Computed values

1. orthorhombic perovskite BaTiO$_{3}$, under uniaxial strain of +3% in the [100] direction: DFT (PBE) cell volume per atom 13 Å3/atom [measured: unstrained BaTiO3 (Amm2): volume = 12.85 Å³/atom (diffraction)]
2. stannite-type Cu$_{2}$ZnSnSe$_{4}$, biaxially strained by +1% in the (100) plane: HSEsol (remark: doubtful: it includes the strain energy of another functional's geometry) strain energy per atom 4.912 meV per atom
3. CuGaOS (P3m1): MACE-MPA-0 (machine-learned potential) cell volume per atom 16 Å3/atom
4. PbSe, nanosheet, uniaxially strained in-plane by +1%, normal to a shortest lattice vector: DFT (PBEsol) lowest zone-centre optic mode frequency (negative when imaginary) 35.54 cm-1
5. RhCd2 (P4/mmm): WC elastic modulus C$_{13}$ 82.21 GPa, elastic modulus C$_{33}$ 186.3 GPa, elastic modulus C$_{44}$ 59.96 GPa, Poisson's ratio ν$_{H}$ in the Hill approximation 0.302, longitudinal sound speed in the polycrystalline material 4.399 km s⁻¹, shear sound speed (polycrystalline) 2.341 km s⁻¹
6. MgCdCl4 (magnesium cadmium chloride), 2D sheet, on the lattice of MgZnCl4: DFT (PBE) mean NN distance 2.526 Å, distance between the outermost atomic planes 3.024 Å, mean bond length between the Cd site and its 6 nearest neighbours 2.623 Å
7. Pt$_{2}$LiIn (P4/mmm): DFT (PBEsol) Θ$_{D}$ (elastic) 287.7 K
8. HfSiC$_{2}$ (R3m), biaxially strained by -1% in the (0001) plane: DFT (PBEsol) out-of-plane strain ε$_{⊥}$ for the (0001) orientation 0.533 %
9. W2S3Se, sheet, +3% biaxial strain in its plane: DFT (PBEsol) strain energy per atom 26.51 meV per atom, average in-plane stress (tensile positive) 4.721 N/m
10. HfZrO$_{3}$Te (Pmm2): DFT (PBE) (remark: doubtful: it relaxed to a cell whose proportions differ from the given one's by over 8%) ΔE$_{f}$ -2.6 eV/atom
11. MgZnSiGeO$_{6}$ (R3), under uniaxial strain of +0.5% in the [0001] direction: DFT (PBE) strain energy per atom 0.136 meV per atom, uniaxial stress σ (positive in tension) 1.269 GPa
12. KLaTi$_{2}$O$_{6}$ (Amm2): DFT (PBE) calculated energy band gap 2.1 eV